formula  space group  case  functional  remark  highest phonon wavenumber at q = 0 (without LO–TO splitting) [1/cm]  lab value
ZrTaSi4  F222  -  PET-OMat-S (machine-learned potential)  without LO-TO splitting  398  -
AuZr₂  I4/mmm, no. 139  -  DFT (LDA)  without LO-TO splitting  215  -
ScInO₃  Cc, no. 9  -  MACE-MPA-0 (machine-learned potential)  without LO-TO splitting  635  -
B2 AlRu  Pm3̄m, no. 221  -3% [111] uniaxial strain  DFT (r2SCAN)  without LO-TO splitting  372  -
MgI2  -  sheet  DFT (PBEsol)  without LO-TO splitting  291  -
SnZrSe₃  R3m, no. 160  -  SevenNet-l3i5 (machine-learned potential)  without LO-TO splitting  214  -
InBNP  P6̄m2, no. 187  -  DFT (LDA)  without LO-TO splitting  783  -
SrCaTi₂O₆  I4̄2m, no. 121  [100], [001] shear strain component = +3%  rigid-ion Morse (force field)  without LO-TO splitting  880  -
Cd₂SbCl  P3m1, no. 156  -  DFT (PBEsol)  without LO-TO splitting  203  -
MnTa₂Fe  P4/mmm, no. 123  -  SevenNet-l3i5 (machine-learned potential)  without LO-TO splitting  249  -
HfCrC₂  R3̄m, no. 166  -  MACE-MPA-0 (machine-learned potential)  without LO-TO splitting  657  -
TaGe  F4̄3m, no. 216  -  DFT (PBEsol)  without LO-TO splitting  244  -
RuNiGe₂  P4/mmm, no. 123  -  SevenNet-l3i5 (machine-learned potential)  without LO-TO splitting  198  -
Li₃Au  Fm3̄m, no. 225  -  MS2  without LO-TO splitting  380  -
MgGeSi₂O₇  C2, no. 5  -  MACE-MPA-0 (machine-learned potential)  without LO-TO splitting  1055  -
Zr₃C₂  P6₃/mmc, no. 194  -  DFT (PBE)  without LO-TO splitting  586  -
LuAgPF  R3m, no. 160  -  PET-MAD-S 1.6+D3(BJ) (machine-learned potential)  without LO-TO splitting  322  -
CsCl-type rubidium chloride  -  +3.6% [110] uniaxial strain  SevenNet-l3i5 (machine-learned potential)  without LO-TO splitting  98  RbCl (Fm-3m): highest zone-centre phonon 118 cm⁻¹ (film, far-infrared transmission)
CoCu₂  I4/mmm, no. 139  -  PET-OMat-S (machine-learned potential)  without LO-TO splitting  241  -
SiGe₂N₄  I4̄2d, no. 122  (001) plane strained biaxially by -0.5%  DFT (PBEsol)  without LO-TO splitting  896  -
AuFeV2O7  C2  -  PET-OMat-S (machine-learned potential)  without LO-TO splitting  860  -
cadmium(II) chloride  R3̄m, no. 166  [0001], [11̄00] shear strain component = +3%  DFT (LDA)  without LO-TO splitting  240  -
CaPbS₂  P4/mmm, no. 123  -  PET-OMAD-S (machine-learned potential)  without LO-TO splitting  183  -
Ge₉Si  I4̄m2, no. 119  [100], [001] shear strain component = +1.5%  Tersoff (force field)  without LO-TO splitting  433  -